SnSi₅C₆ in Cm, ε_biax = +2.4% in the (001) plane by GFN1-xTB (tight binding) → volume per atom 11.9 Å3/atom
caesium lead iodide (CsPbI₃) in Amm2 by rSCAN (remark: doubtful: it includes the strain energy of another functional's geometry) → ΔE relative to Pm3̄m -19.08 meV per atom
Mg₄Bi₂BrCl in P2/m by r²SCAN (remark: doubtful: the cells may differ in a second way, such as a distortion that only some of them made, so their differences needn't come from the stated change) → calculated VBM–CBM gap 1.18 eV
TiPSe₃ in R3̄ by LDA (remark: doubtful: it includes the strain energy of another functional's geometry) → ΔEf -0.55 eV per atom
ScInO₃ in R32, ε_biax = -1% in the (0001) plane by PBE → strain energy per atom 2.752 meV per atom, direction-averaged in-plane stress σip (positive for tension) -3.158 GPa
silicon dioxide (SiO₂) in Pccn, ε_biax = +3% in the (100) plane by HSE06@PBE → calculated minimum direct band gap 7.302 eV; vs observed: unstrained SiO2 (P42/mnm): optical gap = 8.75 eV (single crystal, 290 K, optical absorption threshold)
NaAlTe₂ in I4/mcm by PET-OMat-S+D3(BJ) (machine-learned potential) → volume per atom 27.5 Å3/atom
cubic perovskite lead titanium oxide by rev-vdW-DF2 → volume per atom 12.4 Å3/atom; vs observed: PbTiO3 (P4mm): volume = 12.62 Å³/atom (298 K, diffraction)
wurtzite indium(III) phosphide in P6₃mc by WC → lowest zone-center optical phonon frequency (negative if imaginary) 49.70 cm^-1
CaSc₂ZrO₆ in I4̄2m, external pressure of 5 GPa by PBEsol → unit cell dimension a 5.400 Å, c-axis lattice parameter 8.008 Å, theoretical density 4.512 g/cm^3, nearest-neighbor distance averaged over all atoms 2.093 Å, average distance from the Sc site to its 6 nearest neighbors 2.032 Å
SrCaRu₂O₆ in I4̄2m, ε_[110] = +1.5%, uniaxial by PET-OMat-S (machine-learned potential) → volume per atom 12.1 Å3/atom
nickel monosilicide (NiSi) in Pmmn by r²SCAN → lowest zone-center optical phonon frequency (negative if imaginary) 181.9 cm^-1
Ru₄Ir₃ in P3m1, ε_[112̄0] = -0.75%, uniaxial by PBEsol → strain energy per atom 1.392 meV per atom, uniaxial stress (+ tensile, − compressive) -4.299 GPa
K₂La₂Si₃O₁₀ in I4/mmm by MACE-MPA-0 (machine-learned potential) → Hill shear modulus 73.44 GPa, E_Hill 182.8 GPa, C11 236.6 GPa, C12 102.9 GPa, C13 71.00 GPa, C33 150.6 GPa
B₂NSb in Amm2 by PBE+D3(BJ) → average DOS within approximately ±0.4 eV of the Fermi level 0.273 states/eV per atom
ScNbPS₂ in R3m, (0001) in-plane biaxial strain of -1.5%, no out-of-plane cell relaxation by PBE+D3(BJ) → average DOS within approximately ±0.2 eV of the Fermi level 0.418 states/eV per atom, strain energy per atom 5.494 meV per atom, direction-averaged in-plane stress σip (positive for tension) -3.059 GPa
La2YScO6 in Amm2, at 5 GPa by PBEsol → unit cell dimension a 3.734 Å, cell length b 9.151 Å, c-axis lattice parameter 8.344 Å, theoretical density 5.914 g/cm^3, nearest-neighbor distance averaged over all atoms 2.179 Å, minimum first-shell coordination distance d_min of La 2.334 Å
β-InGaO₃ by PBEsol → calculated VBM–CBM gap 1.60 eV; vs observed: band gap = 3.3 eV (β-Ga2O3 type, approximate)
pyrochlore neodymium hafnium oxide by r²SCAN+D3(BJ) → magnetization M 0.55 μ_B/atom
GaB₂PAs₂ in P3m1 by PBEsol → theoretical density 4.833 g/cm^3, nearest-neighbor distance averaged over all atoms 2.118 Å, unit cell dimension a 3.495 Å, c-axis lattice parameter 8.839 Å, average distance from the B site to its 4 nearest neighbors 2.102 Å
Tl₃Al₃P₃SbAs₂ in P31m by PET-MAD-S 1.6 (machine-learned potential) → volume per atom 26.2 Å3/atom
clinocervantite (antimony(III,V) oxide) by PBE+D4 → lowest zone-center optical phonon frequency (negative if imaginary) 81.25 cm^-1
carborundum (SiC) in Cm, ε_[010] = +1.6%, uniaxial by MACE-MPA-0 (machine-learned potential) → volume per atom 11.0 Å3/atom; vs observed: unstrained SiC (R3m): volume = 10.36 Å³/atom (diffraction)
AlB2P3 in P3m1 by rVV10 → volume per atom 16.4 Å3/atom